Computed values

With PBEsol, we obtain for AlGaAsP (space group #25) (under 1.5 GPa pressure) (remark: without LO-TO splitting) an ω_max(Γ) of 433 1/cm. Calculations on Ga5InP3As3 (space group #6) with GFN1-xTB (tight binding) (remark: without LO-TO splitting) yield an ω_max(Γ) of 344 1/cm. With MACE-MPA-0 (machine-learned potential), we obtain for InSc4YN6 (space group #99) (remark: without LO-TO splitting) an ω_max(Γ) of 601 1/cm. Calculations on BaS2 (space group C2/c) (+3% biaxial strain in the (001) plane) with PBEsol (remark: without LO-TO splitting) yield an ω_max(Γ) of 457 1/cm. When BaS2 (C2/c) is measured, the highest zone-centre phonon is 474 cm⁻¹ (nanostructure, Raman). With PET-MAD-S 1.6 (machine-learned potential), we obtain for SrPbF4 (space group #166) (with the lattice vectors of BaSrF4) (remark: without LO-TO splitting) an ω_max(Γ) of 279 1/cm. With PBEsol, we obtain for ZnCdMg2O4 (space group #123) (-1% (110) biaxial strain) (remark: without LO-TO splitting) an ω_max(Γ) of 589 1/cm. With PET-MAD-S 1.6 (machine-learned potential), we obtain for HfZrTi2O8 (space group Cmm2) (remark: without LO-TO splitting) an ω_max(Γ) of 796 1/cm. With PET-OMat-S (machine-learned potential), we obtain for BiAgBa (space group #194) (remark: without LO-TO splitting) an ω_max(Γ) of 115 1/cm. With optB88-vdW, we obtain for Zn2CdO3 (space group #186) (remark: without LO-TO splitting) an ω_max(Γ) of 573 1/cm. With MACE-MPA-0 (machine-learned potential), we obtain for Li7KO4 (space group #215) (remark: without LO-TO splitting) an ω_max(Γ) of 583 1/cm. With PBEsol+D3(BJ), we obtain for zinc blende SiGe (space group #216) (remark: without LO-TO splitting) an ω_max(Γ) of 416 1/cm. Measurements on Si0.5Ge0.5 (diamond-type random alloy, Fd-3m) find a highest zone-centre phonon of 490 cm⁻¹ (film, 300 K, Raman scattering). With rev-vdW-DF2, we obtain for MoWS2Se2 (space group #187) (-2.4% (0001) biaxial strain) (remark: without LO-TO splitting) an ω_max(Γ) of 429 1/cm. Calculations on In4TeSeS2 (space group #156) with PET-MAD-S 1.6+D3(BJ) (machine-learned potential) (remark: without LO-TO splitting) yield an ω_max(Γ) of 272 1/cm. Calculations on a two-dimensional crystal of SnTe with LDA (remark: without LO-TO splitting) yield an ω_max(Γ) of 157 1/cm. Calculations on AlInCu2O4 (space group #12) (-1% (001) biaxial strain) with PBEsol (remark: without LO-TO splitting) yield an ω_max(Γ) of 722 1/cm. Calculations on WZrCs2Cl6 (space group #164) with PBE (remark: without LO-TO splitting) yield an ω_max(Γ) of 266 1/cm. Calculations on AlIn3AsSb3 (space group #160) with PET-OMat-S (machine-learned potential) (remark: without LO-TO splitting) yield an ω_max(Γ) of 199 1/cm. Calculations on GaAlNAs (space group P3m1) (on the lattice of GaAlNP) with LDA (remark: doubtful: differences from other cells or methods may come from unequal k-meshes, smearings or other settings; without LO-TO splitting) yield an ω_max(Γ) of 586 1/cm. With PET-MAD-S 1.6 (machine-learned potential), we obtain for InNaCl4 (space group #166) (remark: without LO-TO splitting) an ω_max(Γ) of 322 1/cm. Calculations on PdPtNi2 (space group Pmm2) with SevenNet-0 (machine-learned potential) (remark: without LO-TO splitting) yield an ω_max(Γ) of 220 1/cm. With PBEsol, we obtain for SnO2 (space group #154) (remark: without LO-TO splitting) an ω_max(Γ) of 751 1/cm. In experiments on SnO2 (rutile, P42/mnm), the highest zone-centre phonon is 782 cm⁻¹ (single crystal, B2g, Raman active). Calculations on HfSiO4 (space group #141) ([100], [001] shear strain component = +1.12%) with r2SCAN (remark: without LO-TO splitting) yield an ω_max(Γ) of 1027 1/cm. Measurements on unstrained HfSiO4 (I41/amd) find a highest zone-centre phonon of 1022 cm⁻¹ (powder, Raman spectroscopy). Calculations on Al2In3P4Sb (space group #1) (with the lattice vectors of In3Al2As4Sb) with r2SCAN (remark: without LO-TO splitting) yield an ω_max(Γ) of 383 1/cm. Calculations on AlTi (space group #187) with AM05 (remark: without LO-TO splitting) yield an ω_max(Γ) of 351 1/cm. With SevenNet-0 (machine-learned potential), we obtain for Co2BaPAs (space group #107) (remark: without LO-TO splitting) an ω_max(Γ) of 353 1/cm. Calculations on GaN (space group #194) with PBE+D3(BJ)-ATM (remark: without LO-TO splitting) yield an ω_max(Γ) of 647 1/cm. Experiment gives GaN (F-43m) a highest zone-centre phonon of 552 cm⁻¹. With LDA, we obtain for fluorite-type MgF2 (remark: without LO-TO splitting) an ω_max(Γ) of 416 1/cm. Experimentally, MgF2 (P42/mnm) has a highest zone-centre phonon of 515 cm⁻¹ (polarized Raman scattering at room temperature). Calculations on a sheet of GeS with rVV10 (remark: without LO-TO splitting) yield an ω_max(Γ) of 319 1/cm. Calculations on Na2HCl (space group #166) (+1% (0001) biaxial strain) with PBEsol (remark: without LO-TO splitting) yield an ω_max(Γ) of 647 1/cm. Calculations on W2S3Se (space group #156) with PBE+D3(BJ) (remark: without LO-TO splitting) yield an ω_max(Γ) of 432 1/cm. Calculations on AlGa2InAs4 (space group #115) (uniaxially strained by -3.6% along [100]) with PBE+D3(BJ) (remark: without LO-TO splitting) yield an ω_max(Γ) of 382 1/cm. With PBEsol, we obtain for alpha-quartz GeO2 (space group P3221) (at 3 GPa) (remark: without LO-TO splitting) an ω_max(Γ) of 896 1/cm. In experiments on GeO2 (P3121) at ambient pressure, the highest zone-centre phonon is 960 cm⁻¹ (Raman).